DFT results

In5As4Sb (I-4m2)
functional: GGA-PBEsol
average volume per atom: 29 Å³/atom

β-trisilicon tetranitride (P6_3/m, #176), biaxially strained by +2.25% in the (11-20) plane, cell otherwise fixed
functional: MACE-MPA-0 (machine-learned potential)
strain energy: 18.01 meV/atom
average in-plane stress (tensile positive): 11.46 GPa

alpha-quartz silicon dioxide (P3_221, #154)
functional: PET-OMAD-S (machine-learned potential)
average volume per atom: 13 Å³/atom
observed: volume 12.56 Å³/atom (diffraction)

InAl2N3 (Cc), -1.5% biaxial strain in the (010) plane
functional: LAK
average electron effective mass: 0.29 m_0

barium monoferrite (BaFe2S4)
functional: GGA-PBE
average electron effective mass: 4.44 m_0

zinc-blende SiGe (F-43m)
functional: DFT-LDA
Voigt–Reuss–Hill shear modulus: 57.80 GPa
modulus of elasticity (Hill average): 141.6 GPa
relative energy vs. the P3m1 polymorph: -8.67 meV/atom
Poisson's ratio (Hill): 0.225
calculated Vickers hardness (empirical relation): 8.728 GPa

ordered W0.25Mo0.75S2 (Imm2, #44), ε_biax = +1.5% in the (010) plane
functional: GFN1-xTB (tight binding)
calculated smallest direct gap: 1.308 eV

PbCdS2 (P3m1, #156), keeping the PbCdSe2 lattice
functional: WC
calculated smallest direct gap: 1.474 eV